First-principles data

Formula  Space group  Case  lab value  Method  Remark  Result
(110) cubic Cr surface  Im-3m, cubic  6.0 Å thick layer  Cr (bcc, Im-3m): mean surface energy 2.2 J/m²  PBEsol  doubtful  surface energy 3.67 J/m2
orthorhombic PtPdSi2  Pmn2_1, orthorhombic  -  -  PBE  -  mean density of states in a window of roughly ±0.4 eV centred on E_F 0.273 states/eV per atom
orthorhombic FeSe2  -  -  volume 16.51 Å³/atom (148 K, diffraction)  MACE-MPA-0 (machine-learned potential)  -  volume per atom 16.3 A^3/atom
(11-20) rhombohedral CdIn4As4S surface  R3m, rhombohedral  8.7 Å thick layer  -  PBE  -  conduction band minimum below the vacuum level 4.17 eV
hexagonal RbNiCl3  P6_3/mmc, hexagonal  nickel-site lithium (Li_Ni), substitution level 1/6  -  PBEsol  -  calculated largest energy gap near the Fermi level 0.677 eV; calculated occupied-unoccupied gap 0.000 eV
K2Sb2Al2O7  P-3m1  Sn substituting for Sb, 1 in 4  -  r2SCAN+rVV10  -  net spin magnetisation per cell 1 Bohr magnetons; highest spin moment of any atom 0.104 Bohr magnetons
Hf2ZrS6  R-3  -  -  PBE+D3(BJ)  -  hole effective mass m_h* harmonically averaged over directions 0.651 m0
(11-20) hexagonal BaAlSi surface  P-6m2, hexagonal  4.3 Å thick layer  -  SCAN  doubtful  mean density of states in a window of roughly ±0.2 eV centred on E_F 1.176 states/eV per atom
(110) half-Heusler LiZnN surface  -  6.9 Å thick layer  bulk LiZnN (F-43m): band gap 1.91 eV (at an unstated temperature)  PBEsol  -  calculated E_g 0.53 eV
(10-10) hexagonal MnPdGe surface  P-62m, hexagonal  4.0 Å thick layer  -  LDA  -  workfunction 4.81 eV
trigonal ThRhAl  P31m, trigonal  neutral boron in an interstitial position (B_i), supercell of 27 atoms  -  r2SCAN  -  largest atomic shift in the host crystal 0.443 Å
rutile VO2  P4_2/mnm, tetragonal  -  formation enthalpy -713 kJ/mol (tetragonal)  LDA  doubtful: it includes the strain energy of another functional's geometry  E_f -2.67 eV/atom
InGaSb2  Cm  -  -  PET-OMat-S (machine-learned potential)  -  volume per atom 26.4 A^3/atom
(10-10) trigonal Mg3Cd3S3Te2Se surface  P31m, trigonal  19.5 Å thick layer  -  RPBE  doubtful: it includes the strain energy of another functional's geometry  surface energy 0.21 J/m2
trigonal In2AlN3  P3m1, trigonal  nitrogen-site germanium (Ge_N) (next to 4 In), 16.7% Ge doping  -  PBEsol  doubtful  net spin magnetisation per cell 0.197 Bohr magnetons; highest spin moment of any atom 0.036 Bohr magnetons
trigonal Hg2SSe  P3m1, trigonal  -  -  PET-OMat-S (machine-learned potential)  without LO-TO splitting  highest-frequency Γ mode without LO–TO splitting 223 cm-1